{"compound": "(NH4)3P3O6N3H3·H2O", "space_group": "#4", "method": "r2SCAN+rVV10 shifted to the HSE06 gap", "refractive index at 589 nm (along c)": 1.57, "refractive index at 589 nm (along b)": 1.58, "refractive index at 589 nm (perpendicular to the bc plane)": 1.58}
{"compound": "Sr2NpTiO6", "space_group": "C2/m", "method": "r2SCAN shifted to the HSE06 gap", "refractive index at 589 nm (at 7° from a)": 2.24, "refractive index at 589 nm (along b)": 2.27, "refractive index at 589 nm (nearly perpendicular to the ab plane)": 2.28}
{"compound": "Sr3PuO6", "space_group": "R-3", "method": "r2SCAN shifted to the HSE06 gap", "refractive index at 589 nm (across c)": 1.96, "refractive index at 589 nm (along c)": 1.92}
{"compound": "NaPb2LaSe4", "space_group": "P2/m", "method": "r2SCAN+rVV10 shifted to the HSE06 gap", "refractive index at 589 nm (at 38° from a)": 3.22, "refractive index at 589 nm (along b)": 3.29, "refractive index at 589 nm (at 19° from c)": 3.38}
{"compound": "Li2 O3 Se1", "space_group": "#2", "method": "r2SCAN+rVV10 shifted to the HSE06 gap", "refractive index at 589 nm (at 32° from c)": 1.64, "refractive index at 589 nm (at 24° from b)": 1.80, "refractive index at 589 nm (at 24° from a)": 1.81}
{"compound": "RbRhF4 (rubidium rhodium fluoride)", "space_group": "#15", "method": "r2SCAN shifted to the HSE06 gap", "refractive index at 589 nm (perpendicular to the bc plane)": 1.70, "refractive index at 589 nm (along c)": 1.84, "refractive index at 589 nm (along b)": 1.85}
{"compound": "urea (CH4ON2)", "space_group": "#113", "method": "r2SCAN+rVV10 shifted to the HSE06 gap", "refractive index at 589 nm (across c)": 1.54, "refractive index at 589 nm (along c)": 1.64, "measured": "refractive index 1.484 (at 589 nm, in the basal plane, mineralogical optical data), refractive index 1.603 (at 589 nm, along c, mineralogical optical data)"}
{"compound": "KF2 (potassium fluoride)", "space_group": "#5", "method": "r2SCAN shifted to the HSE06 gap", "refractive index at 589 nm (at 10° from c)": 1.33, "refractive index at 589 nm (nearly perpendicular to the bc plane)": 1.55, "refractive index at 589 nm (along b)": 1.58}
{"compound": "YAlS3 (yttrium aluminum sulfide)", "space_group": "#62", "method": "r2SCAN shifted to the HSE06 gap", "refractive index at 589 nm (along a)": 2.74, "refractive index at 589 nm (along b)": 2.69, "refractive index at 589 nm (along c)": 2.69}
{"compound": "C16H12N2O8Zn", "space_group": "#43", "method": "r2SCAN+rVV10 shifted to the HSE06 gap", "refractive index at 589 nm (along a)": 1.53, "refractive index at 589 nm (along b)": 1.91, "refractive index at 589 nm (along c)": 1.89}
{"compound": "C18H22CuN4O8", "space_group": "#2", "method": "r2SCAN+rVV10 shifted to the HSE06 gap", "refractive index at 589 nm (at 61° from a)": 1.51, "refractive index at 589 nm (at 27° from c)": 1.86, "refractive index at 589 nm (at 29° from a)": 1.89}
{"compound": "Ca3MgNb2O9 (calcium magnesium niobium oxide)", "space_group": "#14", "method": "r2SCAN shifted to the HSE06 gap", "refractive index at 589 nm (nearly perpendicular to the ab plane)": 2.08, "refractive index at 589 nm (at 4° from a)": 2.11, "refractive index at 589 nm (along b)": 2.11}
{"compound": "eakerite (Ca2Al2SnSi6O18(OH)2·2H2O)", "method": "r2SCAN shifted to the HSE06 gap", "refractive index at 589 nm (along b)": 1.57, "refractive index at 589 nm (at 23° from a)": 1.57, "refractive index at 589 nm (at 12° from c)": 1.59}
{"compound": "alpha-magnesium bismuthide", "method": "r2SCAN+rVV10 shifted to the HSE06 gap", "refractive index at 589 nm (across c)": 4.91, "refractive index at 589 nm (along c)": 4.98}
{"compound": "LiCa2AuN2 (lithium calcium gold nitride)", "space_group": "#136", "method": "r2SCAN shifted to the HSE06 gap", "refractive index at 589 nm (across c)": 3.52, "refractive index at 589 nm (along c)": 2.84}
{"compound": "Ba5 Cl2 O9 Ta2", "space_group": "#194", "method": "r2SCAN shifted to the HSE06 gap", "refractive index at 589 nm (across c)": 1.85, "refractive index at 589 nm (along c)": 1.84}